Simulation summary

Within r²SCAN+rVV10, the (010) surface of MgB2O4 in Pbcn is found to have a surface energy γ of 0.85 J m⁻².

Within DD-r²SCANH with spin-orbit coupling, Mg3Hg2Se5 in I-4m2 is found to have a calculated VBM–CBM gap of 1.69 eV.

PrPd2Ga in Pnma was studied in r²SCAN, for the best-conducting or the mean polarisation (remark: above a zero of ε1 at 1.82 eV that is too damped to count), where its first plasmon energy E_p (best-conducting or mean polarisation) equals 12.27 eV.

Within r²SCANh, K3Bi2(BO3)3 in P2_1/c is found to have a calculated direct gap E_g^dir of 4.40 eV, a calculated electronic band gap E_g with SOC included of 4.04 eV, a D_calc of 4.43 g/cm3 and a formation energy with respect to competing phases of 61 meV atom⁻¹.

Within ensemble Monte Carlo (on r²SCAN's valleys corrected by HSE06), SrZn2P2 in P-3m1 is found to have a drop in electron drift velocity from its peak to its value at twice the peak field of 20 %, a maximum electron drift velocity of 1.18 10⁷ cm/s, a field E at which electron v_d reaches 90% of v_max of 87 kV/cm, a longitudinal electron mobility (∥ E, Monte Carlo) of 200 cm2/V·s, a field strength at which the electron drift velocity v_d peaks of 130 kV/cm and an average energy per electron in an electric field of 100 kV/cm of 0.123 eV.

Co2Mn3O8 in Pmn2_1 was studied in Boltzmann equation in r²SCAN+U, where its wave-like tunneling fraction of the lattice thermal conductivity at 300 K from the Boltzmann transport equation with r2SCAN+U equals 1.67 % and its mean relative phonon linewidth at 300 K (BTE, r2SCAN+U) equals 0.81 %.

Within TASK, wurtzite MgSe in P63mc is found to have a calculated offset of the lowest direct gap above the band gap from the TASK meta-GGA of 0.00 eV.

thortveitite-type scandium pyrogermanate in C2/m was studied in G0W0 with spin-orbit coupling, where its calculated VBM–CBM gap equals 7.15 eV.

Within r²SCAN+rVV10, Sc6O in P-31m is found to have a width of the energy window where the principal components of Re ε differ in sign of 0.00 eV, a metric chroma (C*) of 4, a CIELAB lightness of 78, an a* value of -4, a CIE b* of 2 and a minimum principal-axis plasma energy ħω_p,min of 1.53 eV.

MgTaN2 in I41/amd was studied in r²SCAN, at 300 K with vibrations, where its mean atomic volume at T = 300 K (r²SCAN, lattice vibrations included) equals 10.29 Å^3/atom.

Within DFT (r2SCAN), Sc3Pd5 in Cmmm is found to have an atomic volume of 16.8 Å^3/atom.

Cs2CdSnTe4 in I-42m was studied in perturbation theory (r²SCAN), where its AMSET input high-frequency relative permittivity equals 6.2.

Within DFT (r2SCAN), barium squarate in I4/mcm is found to have an atomic volume of 14.0 Å^3/atom. Experimentally, it has a volume of 13.94 Å³/atom (diffraction).

Within DFT (r2SCAN), MgHgSe2 in Pmn2_1 is found to have a K_0 of 49 GPa.

Pb4RhSb3O13 in R3m was studied in DFT (r2SCAN), where its κ_ph,a (300 K, r2SCAN BTE) equals 1.49 W/m·K, its lattice thermal conductivity along the b axis at 300 K (BTE, r2SCAN) equals 1.49 W/m·K, its c-axis κ_lat at 300 K from first-principles Boltzmann transport (r²SCAN) equals 1.45 W/m·K, its thermal-conductivity-weighted median phonon mean free path at 300 K from r2SCAN BTE calculations equals 2.4 nm, its r2SCAN-BTE orientationally averaged lattice thermal conductivity at 300 K in the isotopically pure limit equals 1.48 W/m·K and its Γ_4ph/Γ_total of heat-carrying phonons at 300 K (r2SCAN, BTE) equals 24.9 %.

antiperovskite Pr3InN in Pm-3m was studied in DFT (r2SCAN), where its electrical resistivity of a square nanowire 8 nm wide at 300 K (r2SCAN, with any SOC correction) equals 55.1 uOhm cm, its r2SCAN Drude scattering time τ of electrons at 300 K, including any SOC correction equals 14.7 fs, its electrical resistivity due to phonon scattering at 77 K in the Ziman approximation, using r2SCAN with any correction for spin-orbit interaction equals 5.53 uOhm cm, its Drude plasma energy at the r2SCAN level, with any correction for the spin-orbit interaction equals 3.18 eV, its phonon-limited TCR at 300 K equals 0.372 % per K and its resistivity anisotropy ρ_max/ρ_min (r2SCAN, with any spin-orbit correction) equals 1.00.